| Crystal | Space group | Case | Method | Volume [Å3/atom] | lab value |
|---|---|---|---|---|---|
| B6N5P | P-62m | - | DFT-LDA | 9.8 | - |
| monoclinic ordered Sn0.5Ge0.5Se0.25S0.5Te0.25 | Pm | Pm order with 44% unlike pairs | MACE-MPA-0 (machine-learned potential) | 27.2 | - |
| B2 CoFe | - | at 4.5 GPa | GGA-PBE | 11.3 | CoFe (Pm-3m) at ambient pressure: volume = 11.66 Å³/atom (diffraction) |
| cubic Sr3PCl3 | Pm-3m | - | GGA-PBEsol | 30.2 | - |